Computed values

[r2SCAN meta-GGA] trigonal Sc6N7 (P-3m1, no. 164): largest atomic moment = 0.21 μB, magnetisation = 0.00 T, size of the spin polarisation at Fermi level = 0.00 %, lead of parallel spins over the best other order = -4 meV per magnetic atom
[DFT (PBEsol)] hexagonal Os3MnB8 (P6_3/mmc, no. 194): net magnetic moment = 0.0 μB/atom
[r2SCAN meta-GGA] tetragonal Rh3NiNd2Ge4(102) (P-4m2, no. 115), no spin: surface energy = 1.4 J/m2
[G0W0 from r2SCAN] In4Sn3 (R-3m), start: r²SCAN: lifetime of electrons at 2 eV by G0W0 = 12.2 fs, inelastic mean free path of electrons at 2 eV by G0W0 = 16.5 nm, lifetime of holes at 2 eV by G0W0 = 9.3 fs, inelastic mean free path of holes at 2 eV by G0W0 = 10.8 nm, inelastic mean free path of electrons at 5 eV by G0W0 = 2.9 nm
[r2SCAN meta-GGA] rhombohedral AlSiCN (R3m, no. 160), temperature: 300, grain: 20: lattice thermal conductivity in its best direction at 300 K by the Boltzmann equation in r2SCAN = 278.25 W/(m K), mean lattice thermal conductivity with one isotope of each element at 300 K by the Boltzmann equation in r2SCAN = 268.93 W/(m K), share of the heat-carrying phonons' scattering that is by four-phonon collisions at 300 K by the Boltzmann equation in r2SCAN = 1.4 %, free path beyond which half of the heat is carried at 300 K by the Boltzmann equation in r2SCAN = 232.1 nm, lattice thermal conductivity along a at 300 K by the Boltzmann equation in r2SCAN = 278.25 W/(m K), lattice thermal conductivity along b at 300 K by the Boltzmann equation in r2SCAN = 278.25 W/(m K)
[r2SCAN+DMFT at 600 K with a fixed double counting] Co8Ni (I4/mmm), double counting: fixed, bands: r2scan, kelvin: 600: resistivity's change with a tenth of the assumed scattering rate = 43 %, paramagnet's electronic thermal conductivity at 600 K by DMFT = 52.1 W/(m K)
[HSE06 hybrid DFT] RbAuAl2Te4 (P2/m): calculated band gap = 2.4 eV
[DFT (PBEsol)] rhombohedral Mo4N2H (R3m, no. 160): shear modulus = 140 GPa, Young's modulus = 368 GPa
[HSE06 with spin-orbit coupling where it matters, averaged at 300 K, over all directions] ScAlCO (P3m1), carriers: holes: mean hole mass in HSE06 = 0.80 mₑ
[r2SCAN meta-GGA] orthorhombic TaLa3O7 (Pnma, no. 62): density = 7.09 g/cm³, energy above competing phases = -53 meV/atom, cohesive energy = 7.25 eV/atom
[r2SCAN+rVV10] rhombohedral Bi6PtIr7Sb3S7 (R3, no. 146): volume = 20 Å³/atom
[HSE06 hybrid DFT] luzonite-type Ga3InN4, temperature: 300: lattice thermal conductivity in its best direction at 300 K by the Boltzmann equation in HSE06 = 96.05 W/(m K), mean lattice thermal conductivity with one isotope of each element at 300 K by the Boltzmann equation in HSE06 = 108.75 W/(m K), share of the heat-carrying phonons' scattering that is by four-phonon collisions at 300 K by the Boltzmann equation in HSE06 = 4.0 %, free path beyond which half of the heat is carried at 300 K by the Boltzmann equation in HSE06 = 251.9 nm, lattice thermal conductivity along a at 300 K by the Boltzmann equation in HSE06 = 96.05 W/(m K), lattice thermal conductivity along b at 300 K by the Boltzmann equation in HSE06 = 96.05 W/(m K); vs experiment: In0.25Ga0.75N (alloy, P63mc): thermal conductivity 2.8 W/(m K) (film, 608 nm, 295 K, time-domain thermoreflectance)